First-principles data

Task: estimate the r²SCAN result for SrZrRh₂ (space group P4/mmm, tetragonal).
Answer: volume 20.3 Å³/atom

Q: What does r²SCAN give for HfTaNbC2 (space group Imm2) (-1% biaxial strain in the (001) plane)?
A: The volume is 13.6 Å³/atom.

Q: What does r²SCAN give for MgCd₃Zn₃Te₇ (space group R3m, rhombohedral)?
A: The volume is 32.1 Å³/atom.

Task: estimate the WC result for NbAuAl (space group I4mm).
Answer: volume 16.4 Å³/atom

Q: What does SCAN give for NaGaGeSe₄ (space group I4̄, tetragonal)?
A: The volume is 27.9 Å³/atom.

Task: estimate the GFN1-xTB (tight binding) result for SnGe₂Si₅ (space group P4̄2m, tetragonal) (+1% uniaxial deformation along [001]).
Answer: volume 23.7 Å³/atom

Task: estimate the PET-OMat-S (machine-learned potential) result for half-Heusler MgPtSb (space group F4̄3m, cubic) ((110) plane strained biaxially by +0.5%).
Answer: volume 21.5 Å³/atom

Task: estimate the GGA-PBEsol result for MgLa₂ (space group P4/mmm, tetragonal).
Answer: volume 31.3 Å³/atom

In experiments on In (I4/mmm), the volume is 26.14 Å³/atom (diffraction).
Task: estimate the r2SCAN+SOC result for bct indium metal.
Answer: volume 26.2 Å³/atom

Q: What does r2SCAN+SOC give for Rb₂Ca₂H₄ClF (space group I4/mmm, tetragonal)?
A: The volume is 20.3 Å³/atom.

Task: estimate the r2SCAN+rVV10 result for Ge₃P₄ (space group Fd3̄m, cubic).
Answer: volume 19.1 Å³/atom

Task: estimate the optPBE-vdW result for FrCdCl3 (space group Pm-3m).
Answer: volume 30.4 Å³/atom

Task: estimate the GGA-PBEsol result for BiGaO₃ (space group R3c, rhombohedral).
Answer: volume 12.0 Å³/atom

Task: estimate the M06-SX result for BaTa₂F₆ (space group P3̄1m, trigonal).
Answer: volume 15.0 Å³/atom

Q: What does MACE-MPA-0 (machine-learned potential) give for Ba4O3 (space group P-43m)?
A: The volume is 32.8 Å³/atom.

Q: What does SOGGA give for MgBe₂ZnS₄ (space group P4̄2m, tetragonal)?
A: The volume is 17.2 Å³/atom.

Q: What does GGA-PBEsol give for Sc2Au2ZnCu (space group I4/mmm)?
A: The volume is 16.6 Å³/atom.

Task: estimate the HSEsol+SOC result for InAl₃P₂Sb₂ (space group Cm, monoclinic).
Answer: volume 25.2 Å³/atom

In experiments on AgGaSe2 (I-42d), the volume is 24.26 Å³/atom (diffraction).
Task: estimate the r2SCAN+D3(BJ)-ATM result for chalcopyrite silver selenogallate (space group I4̄2d, tetragonal).
Answer: volume 24.6 Å³/atom

Task: estimate the LDA result for AlGeO₃ (space group P3̄1m, trigonal).
Answer: volume 11.3 Å³/atom

Task: estimate the r²SCAN result for Mo₄Pt₃Rh (space group Cmm2, orthorhombic).
Answer: volume 14.9 Å³/atom

In the lab, unstrained Ti3Cu4 (I4/mmm) shows a volume of 13.86 Å³/atom (diffraction).
Q: What does r²SCAN give for Ti₃Cu₄ (space group I4/mmm, tetragonal) (-0.5% uniaxial deformation along [001])?
A: The volume is 13.7 Å³/atom.

Experiment gives unstrained ZnGeP2 (I-42d) a volume of 20.05 Å³/atom (diffraction).
Q: What does r²SCAN give for chalcopyrite zinc germanium diphosphide ((001) plane strained biaxially by +1.2%)?
A: The volume is 20.1 Å³/atom.

Task: estimate the r2SCAN+rVV10+SOC result for Mg₂Zr₂Zn (space group I4/mmm, tetragonal).
Answer: volume 20.4 Å³/atom

Task: estimate the PET-OMat-S (machine-learned potential) result for Ba₄Pt₂ZnCuSb₄ (space group Imm2, orthorhombic) (-3% uniaxial deformation along [001]).
Answer: volume 30.5 Å³/atom

Task: estimate the HSE06+D3(BJ) result for Nb3SeTe8 (space group C2/m).
Answer: volume 25.2 Å³/atom

Task: estimate the optPBE-vdW result for NiPt₃Co₄ (space group C222, orthorhombic).
Answer: volume 13.0 Å³/atom

Task: estimate the PET-OMAD-S+D3(BJ) (machine-learned potential) result for Li₂HgSiSe₄ (space group I4̄2m, tetragonal).
Answer: volume 22.4 Å³/atom

Q: What does optB88-vdW give for TaNb₃Mo₄ (space group Pmmm, orthorhombic) (+1.6% uniaxial deformation along [010])?
A: The volume is 17.0 Å³/atom.

In the lab, AgInS2 (I-42d) shows a volume of 24.16 Å³/atom (diffraction).
Q: What does PET-OMat-S (machine-learned potential) give for chalcopyrite AgInS2 (space group I-42d)?
A: The volume is 25.2 Å³/atom.

Task: estimate the GGA-PBEsol result for thorium nitride chloride (space group R3̄m, rhombohedral).
Answer: volume 22.7 Å³/atom

Q: What does GGA-PBEsol give for HgPb2Sn2Te5 (space group Imm2)?
A: The volume is 31.1 Å³/atom.